| compound | space group | system | theory | remark | result | lab value |
|---|---|---|---|---|---|---|
| WS2 | - | sheet | r²SCAN | - | ionization energy 5.9 eV | - |
| SrTiO3 | Amm2, no. 38 | ε_[001] = +3%, uniaxial | LDA | - | calculated min. direct gap 2.281 eV | unstrained SrTiO3 (cubic perovskite, Pm-3m): smallest direct gap 3.75 eV (Γ-Γ) |
| TiSi3O8 | C2/m, no. 12 | keeping the GeSi3O8 lattice | r²SCAN | - | direction-averaged hole mass m_h (harmonic mean) 1.407 m_0 | - |
| AuLi | Pm-3m | on the lattice of PdLi | PBEsol | - | near-Fermi-level density of states (DOS, window half-width ≈ 0.2 eV) 0.269 states/eV per atom | - |
| BiNbS2Se2 | - | 2D form, biaxial strain ε_∥ = +4.5% | revPBE | doubtful | ionization energy 6.0 eV | - |
| SrPbSi2O6 | P4/mmm, no. 123 | - | MACE-MPA-0 (machine-learned potential) | - | frequency of the lowest Γ-point optical mode (negative values denote imaginary frequencies) 87.26 cm-1 | - |
| CoNiAu2Sn4 | C2/m, no. 12 | (001) plane strained biaxially by -1.5% | r²SCAN | - | volume 19 Å3/atom | - |
| K5CuS3 | P-62m, no. 189 | keeping the K5NaS3 lattice | r²SCAN | - | mean nearest-neighbour distance 2.802 Å; average distance from the Cu site to its 3 nearest neighbors 2.327 Å | - |
| Y2CoGa8 | P4/mmm | +2% uniaxial strain along [001] | r²SCAN | - | near-Fermi-level density of states (DOS, window half-width ≈ 0.4 eV) 0.327 states/eV per atom; strain-induced change in total energy 3.148 meV atom⁻¹; uniaxial stress (tension positive) 2.909 GPa | - |
| CdI2 | - | sheet | PBE | - | ionization energy 6.2 eV | - |
| Ca3Hf3Cd2C2 | P-4m2 | +3% biaxial strain in the (001) plane, other dimensions held | CHGNet 0.3.0 (machine-learned potential) | - | strain-induced change in total energy 19.62 meV atom⁻¹; direction-averaged in-plane stress σ_ip (positive for tension) 4.706 GPa | - |
| MgSc2HfO6 | Imm2, no. 44 | - | r²SCAN | - | calculated band-gap energy 3.6 eV | - |
| GaAl2N3 | P3m1, no. 156 | under biaxial strain of -3% in the (0001) plane, other dimensions fixed | PBE0@PBE | - | calculated band-gap energy 5.0 eV | GaAl2N3 (alloy, P63mc): band gap 4.87 eV (film, optical transmittance and reflectance) |
| 4H-ZnS | P63mc | started as P63mc (form 1) | SevenNet-l3i5+D3(BJ) (machine-learned potential) | - | bulk elastic modulus 76 GPa | ZnS (phase not stated): bulk modulus 77.6 GPa |
| Ti3Ni3Al2 | Pm, no. 6 | (001) plane strained biaxially by +1% | PBEsol | - | distance from Al to its farthest first-shell neighbor 3.036 Å; lattice strain perpendicular to the (001) planes -1.103 % | - |
| TiWAl2 | Pmmm, no. 47 | +6.75% [001]/[010] shear strain | PBEsol | - | calculated band-gap energy 0.0 eV | - |